DFT results

| compound | space group | system | expt. | theory | remark | result |
|---|---|---|---|---|---|---|
| anti-bixbyite Mg3N2 | - | substitutional Se impurity at the N site (site 1 of 2), substitution level 1/16 | - | PET-MAD-S 1.6 (machine-learned potential) | - | substitutional energy 0.5 eV |
| Mg5Zr4 | I4/mmm | - | - | EAM (force field) | - | elastic stiffness constant C44 53.10 GPa; ν (Hill average) 0.345; polycrystalline longitudinal elastic wave velocity v_l 5.362 km s⁻¹; transverse elastic wave velocity in the polycrystal 2.607 km s⁻¹; elastic Debye temperature θ_D 311.6 K |
| AgO8P3 | C2/m | (110) face, 12.3 Å thick film | - | mBEEF | - | electron affinity (EA) 3.8 eV |
| Ge5Sn | P21/m | - | - | rev-vdW-DF2 | - | DOS within ~0.4 eV of E_F 0.081 states/eV per atom |
| AlB2-type B2Ta | - | (10-11) face, 8.3 Å thick film | B2Ta (P6/mmm): work function = 4.09 eV (298 K) | HISS | - | work function 4.3 eV |
| MnS4Se2Ta2 | P3m1 | substitutional Zr impurity at the Ta site (site 1 of 2), substitution level 1/8 | - | HSE06 | not the ground state; doubtful: it includes the strain energy of another functional's geometry | substitutional energy -0.8 eV |
| Si2Sn3 | Imma | - | - | r2SCAN | - | calculated energy gap 0.0 eV |
| BiNbTi2Zr4 | Amm2 | - | - | PET-OMat-S (machine-learned potential) | - | atomic volume 21 Å³ per atom |
| Mg2C3 | Pnnm | Y substituting for Mg, 1 in 16 | - | PBEsol | - | substitutional energy -0.2 eV |
| O6Ru2Sr | P-31m | - | band gap = 0.4 eV (single crystal, 10 K, Ru L3 RIXS) | PBEsol+DMFT | - | calculated energy gap 0.0 eV |
| Si6Ge5Sn | P-4m2 | Sb substituting for Ge (site 3 of 3), 1 in 20 | - | r2SCAN+SOC | doubtful: it includes the strain energy of another functional's geometry | substitutional energy 1.0 eV |
| AgNiSc2 | P4/mmm | (110) face, 6.7 Å thick film | - | HSE06 | - | calculated energy gap 0.0 eV |
| CaTl2Br4 | C2/m | (001) surface, 15.8 Å film | - | GAM | - | electron affinity (EA) 2.6 eV |
| α-AlCaF5 | - | - | - | MS0 | doubtful: it includes the strain energy of another functional's geometry | formation energy per atom -3.8 eV/atom |
| CoNi5Pd | R3m | - | - | EAM (force field) | - | G_Hill 67.47 GPa; modulus of elasticity (Hill average) 178.6 GPa; elastic stiffness constant C11 285.0 GPa; elastic stiffness constant C12 124.9 GPa; elastic stiffness constant C13 102.2 GPa; elastic stiffness constant C33 293.0 GPa |
| AlB2-type B2Mg | - | (10-11) face, 10.6 Å thick film | - | r2SCAN+rVV10 | - | DOS within ~0.2 eV of E_F 0.229 states/eV per atom |
| Au2Co3Ta2 | R-3m | (0001) face, 6.6 Å thick film | - | LDA | doubtful: it includes the strain energy of another functional's geometry | surface energy σ 1.7 J m-2 |
| AlFeMnMoV | R3m | - | - | LDA | - | DOS within ~0.4 eV of E_F 0.684 states/eV per atom |
| Mo5Nb3 | Im-3m | neutral Mo vacancy (next to 2 Mo and 6 Nb), 32 atoms per supercell | - | r2SCAN | - | DOS within ~0.4 eV of E_F 0.647 states/eV per atom |
| CdDy2Pd2 | P4/mbm | - | - | PBEsol | - | magnetic moment per atom 1.9 μB per atom |
| TiNi3Si8 | C2/m | Sb substituting for Si (site 2 of 4), 1 in 24 | - | PET-MAD-S 1.6 (machine-learned potential) | - | substitutional energy 2.0 eV |
| C3GeSi12 | P1 | - | - | BEEF-vdW | - | DOS within ~0.4 eV of E_F 0.111 states/eV per atom |
| FIRb | I4/mmm | - | - | HISS+SOC | - | calculated energy gap 2.7 eV |
| GeLaPd2 | Pnma | substitutional Cu impurity at the Pd site, substitution level 1/16 | - | rev-vdW-DF2 | - | DOS within ~0.4 eV of E_F 0.433 states/eV per atom |